How well do first-principles methods describe GdCrO4 (I41/amd)?

Lattice constant c: calculated: PBEsol 6.256 Å | lab: 6.315 Å (diffraction)
Volume: calculated: r2SCAN+U 13.6 Å³/atom; PBE 13.91 Å³/atom; MACE-MPA-0 (machine-learned potential) 14.11 Å³/atom; PBEsol 13.37 Å³/atom; r²SCAN 13.57 Å³/atom | lab: 13.66 Å³/atom (diffraction)
Net moment: calculated: HSE06 1.333 μB/atom; r2SCAN+U 1.333 μB/atom; PBEsol+SOC 1.326 μB/atom; r²SCAN 1.333 μB/atom; PBEsol 1.333 μB/atom; PBE 1 μB/atom; HSE12s 1.333 μB/atom | lab: 1.312 μB (saturation moment per atom, powder, 4 K, SQUID magnetometry at 9 T)